Simulation summary

Q: What does PBE give for TiMo2 (#164)?
A: The average volume per atom is 16 Å^3/atom.

Task: estimate the PBEsol result for Au3In2Ag (C2/m) (at 2 GPa).
Answer: average volume per atom 18 Å^3/atom

Q: What does PET-OMAD-S (machine-learned potential) give for rock-salt PbTe?
A: The average volume per atom is 33 Å^3/atom.
In the lab, PbTe (Fm-3m) shows a volume of 33.60 Å³/atom (diffraction).

Q: What does PBE give for ordered In0.25Ga0.25Al0.5P (#115)?
A: The average volume per atom is 22 Å^3/atom.

Q: What does PBE give for InBAsSb (Pmm2)?
A: The average volume per atom is 24 Å^3/atom.

Q: What does PBE give for perovskite TlMnF3?
A: The average volume per atom is 16 Å^3/atom.

Task: estimate the PBE result for Li2PbNP (#123).
Answer: average volume per atom 16 Å^3/atom

Q: What does PET-OMat-S (machine-learned potential) give for Nb6NiZn (#200)?
A: The average volume per atom is 17 Å^3/atom.

Q: What does PET-OMAD-S (machine-learned potential) give for 4H-BaRuO3 (biaxial ε∥ = +3%, (0001) plane)?
A: The average volume per atom is 14 Å^3/atom.
In experiments on unstrained BaRuO3 (R-3m), the volume is 13.78 Å³/atom (diffraction).

Q: What does PBEsol give for Ge2Sb2Te5 (#8)?
A: The average volume per atom is 30 Å^3/atom.

Q: What does PBE+D3(BJ) give for VSnS2Se2 (#156) (biaxial ε∥ = +0.8%, (0001) plane)?
A: The average volume per atom is 21 Å^3/atom.

Q: What does PBE give for BeLaMn12 (Fm-3c)?
A: The average volume per atom is 12 Å^3/atom.

Q: What does PBEsol give for ordered Sn0.5Si1.5Ge3Pb (#157) (biaxial ε∥ = -2.4%, (0001) plane)?
A: The average volume per atom is 25 Å^3/atom.

Task: estimate the LDA+SOC result for NaInBr4 (#156).
Answer: average volume per atom 26 Å^3/atom
In experiments on NaInBr4 (P212121), the volume is 32.80 Å³/atom (diffraction).

Task: estimate the PBE result for NaCl-type AgI.
Answer: average volume per atom 29 Å^3/atom
When AgI (P6mm) is measured, the volume is 34.45 Å³/atom (diffraction).

Q: What does PBEsol give for Co2ZrSi2 (#139) (biaxial ε∥ = +1.5%, (001) plane)?
A: The average volume per atom is 13 Å^3/atom.